[r2SCAN+U] Zr2CoNaF11 in C2/m: magnetization M = 0.00 μ_B/atom
[r2SCAN] NbTiP in Pnma: modulus of rigidity = 103 GPa, elastic modulus = 260 GPa, Poisson ratio = 0.26, density = 6.14 g/cm^3, bulk modulus B = 183 GPa, universal elastic anisotropy (A_U) = 0.19
[r2SCAN+rVV10] PdI2O6 in Pbca: nearest-neighbour I–O distance = 1.82 Å, nearest-neighbour Pd–O distance = 2.00 Å
[r2SCAN] Pd3Gd in Pm-3m: largest sphere-integrated spin magnetisation = 7.02 μB
[r2SCAN] WCdSr2O6 in P2_1/c: principal component of the electric field gradient at the tungsten site = -2.09 ×10²¹ V/m², η_Q(W) = 0.75
[r2SCAN] Ag2PdLa in Cmcm: volume per atom = 21.6 Å^3/atom
[r2SCAN] Ni10ZrLa in Pmmm: volume magnetization μ_0M = 0.24 T, electron spin polarisation at ε_F = -49 %
[r2SCAN] CoPrSb2 in P4/nmm: total magnetization excluding 4f moments = 0.00 μB per formula unit
[r2SCAN+rVV10] FrSn2Cl5 in I4/mcm: nearest-neighbour Sn–Cl distance = 2.58 Å, nearest-neighbour Fr–Cl distance = 3.59 Å
[r2SCAN] Ni3Ir in Pmmn: modulus of rigidity = 81.2 GPa, elastic modulus = 219 GPa, Poisson ratio = 0.35, density = 13.2 g/cm^3, bulk modulus B = 246 GPa, universal elastic anisotropy (A_U) = 0.54
[r2SCAN+U] TiAl2MnO6 in R3: dE_g/dP = -8.6 meV/GPa, calculated volume deformation potential of the band gap a_V = 1.81 eV, calculated a_V (lowest direct gap) = 1.86 eV, logarithmic volume derivative of the magnetic moment = 0.06, bulk modulus B = 211 GPa
[r2SCAN] NaAsS2 in P2_1/c: average volume of sodium atoms by Bader partitioning = 9.6 Å³, average volume of arsenic atoms by Bader partitioning = 21.4 Å³, average volume of sulfur atoms by Bader partitioning = 31.8 Å³
[r2SCAN+U] LaFe3B4O12 in R32: electron effective mass in the ab plane = 38 m_0
[r2SCAN+U] Mn2ZnO4 in Fddd: volume per atom = 10.8 Å^3/atom [expt.: Mn2ZnO4 (I41/amd): volume = 10.80 Å³/atom (diffraction)]
[r2SCAN] ZnCu3Y2 in Cm: volume per atom = 18.1 Å^3/atom
[r2SCAN] V13Fe3 in Amm2: product of resistivity and electron mean free path along the least favourable axis = 11.6 ×10⁻¹⁶ Ω m², transport spin polarisation = 35 %
[r2SCAN+U shifted to the HSE06 gap] namansilite (MnNaSi2O6): refractive index (589 nm, nearly ⊥ ab plane) = 1.69, 589 nm refractive index along an indicatrix axis inclined at 8° to a = 1.84, refractive index n_b at 589 nm = 1.84 [expt.: refractive index = 1.835 (namansilite (pyroxene), at 589 nm, greatest principal value, natural mineral)]
[r2SCAN+SOC] CH4N6 in P2_1/c: valence-band spin-splitting energy = 0.00 meV, valence-band spin-splitting strength α_v = 0.00 eV Å, spin splitting Δ_CB = 0.00 meV, SOC-induced spin-splitting parameter α (conduction band) = 0.00 eV Å
[r2SCAN] TiMnFeGa in F-43m: volume magnetization μ_0M = 0.91 T, electron spin polarisation at ε_F = -7 %
[r2SCAN] InCoFeNb in F-43m: C_abs/V of a small sphere in water (400–700 nm) = 9.8 μm²/μm³, C_abs/V of a small sphere in water (700–1350 nm) = 4.2 μm²/μm³
[r2SCAN+rVV10] CdTl2Se4 in I-4: enthalpy of formation = -0.38 eV atom⁻¹
[r2SCAN] GaNi4Y in P-6m2: real part of the dielectric function at 633 nm = -9.6, imaginary part of the dielectric constant at a wavelength of 633 nm = 20
[r2SCAN] InAu6Sb in P4/mmm: plasma energy ħω_p = 5.92 eV, r.m.s. Fermi speed = 8.59 ×10⁵ m/s, interconnect figure of merit ρλ = 12.6 ×10⁻¹⁶ Ω m², minimum plasma frequency = 5.12 eV, maximum Drude plasma frequency = 6.29 eV, ρ × λ (best axis) = 11.4 ×10⁻¹⁶ Ω m²
[r2SCAN] La5CoIrAu2 in Cmc21: N(E_F) including spin-orbit coupling = 0.78 per eV per atom